With DFT (PBEsol), we obtain for SrMg2PbTe4 (P2/m) a cell volume per atom of 30.2 A^3/atom.

Calculations on BaOsGeO$_6$ (P312) with DFT (r2SCAN) yield a cell volume per atom of 14.5 A^3/atom.

With PET-OMat-S+D3(BJ) (machine-learned potential), we obtain for γ-SeO2 (Pmc21) a cell volume per atom of 14.6 A^3/atom. Measurements on SeO2 (P42/mbc) find a volume of 14.75 Å³/atom (286 K, diffraction).

Calculations on Mg$_8$SSe$_7$ (P3m1) (-4.5% isotropic strain within the (0001) plane) with DFT (PBEsol) yield a cell volume per atom of 24.4 A^3/atom.

Calculations on W$_3$MoMn$_8$ (P3m1) with DFT (PBEsol) yield a cell volume per atom of 12.0 A^3/atom.

Calculations on Ta3WB4 (Cm) (Cm order) with MACE-MPA-0 (machine-learned potential) yield a cell volume per atom of 11.1 A^3/atom.

With DFT (PBEsol), we obtain for Pd$_{12}$AuSn$_3$ (P4/mmm) a cell volume per atom of 15.6 A^3/atom.

With rVV10, we obtain for Fe$_7$Co (Pmmm) a cell volume per atom of 11.6 A^3/atom.

With optB88-vdW, we obtain for zhangpeishanite (BaFCl) a cell volume per atom of 23.9 A^3/atom. In experiments on it, the volume is 23.56 Å³/atom (diffraction).

With DFT (r2SCAN), we obtain for RuTi$_2$O$_6$ (P312) (+1.5% isotropic strain within the (0001) plane) a cell volume per atom of 10.5 A^3/atom.

With DFT (r2SCAN), we obtain for Be8CoIrAl2 (P-4m2) (-1% uniaxial strain along [100]) a cell volume per atom of 9.0 A^3/atom.

With SevenNet-l3i5 (machine-learned potential), we obtain for vacancy-ordered double perovskite Rb$_2$SeBr$_6$ (under uniaxial strain of -1.2% in the [111] direction) a cell volume per atom of 35.5 A^3/atom.

Calculations on Tl$_2$PdF$_3$Br (Amm2) with SevenNet-l3i5 (machine-learned potential) yield a cell volume per atom of 24.0 A^3/atom.

With DFT-LDA, we obtain for Ti$_4$MgSiC$_2$ (P$\bar{6}$m2) a cell volume per atom of 13.5 A^3/atom.

With DFT (PBEsol), we obtain for Ba$_2$Sr$_2$Se$_3$Te (Pmmm) (-2% isotropic strain within the (001) plane) a cell volume per atom of 33.6 A^3/atom.

Calculations on Ga2Al3AsSb4 (Cm) (+1% uniaxial strain along [010]) with hybrid DFT (HSE06) yield a cell volume per atom of 28.0 A^3/atom.

Calculations on WCrNi$_6$ (Pmm2) with DFT (PBEsol) yield a cell volume per atom of 11.0 A^3/atom.

Calculations on Mo$_2$SSe$_3$ (P3m1) with DFT-LDA yield a cell volume per atom of 18.7 A^3/atom.

With rev-vdW-DF2, we obtain for SnMo$_3$Se$_2$Te$_6$ (P3m1) a cell volume per atom of 25.5 A^3/atom.

Calculations on Fe$_7$Sn (I4/mmm) (under uniaxial strain of -3% in the [001] direction) with PET-OMat-S (machine-learned potential) yield a cell volume per atom of 12.6 A^3/atom.

Calculations on Sc$_3$Hf$_2$TiIr$_6$ (Cmmm) with LDA+SOC yield a cell volume per atom of 15.9 A^3/atom.

Calculations on Ta$_2$Pt$_9$Ni (P4/mmm) with hybrid DFT (HSE06) (remark: doubtful) yield a cell volume per atom of 15.2 A^3/atom.

Calculations on Y$_2$GaAlN$_4$ (C2/m) with hybrid DFT (HSE06) yield a cell volume per atom of 11.6 A^3/atom.

Calculations on Hf3Ta2WN6 (P3m1) with DFT (PBEsol) yield a cell volume per atom of 10.8 A^3/atom.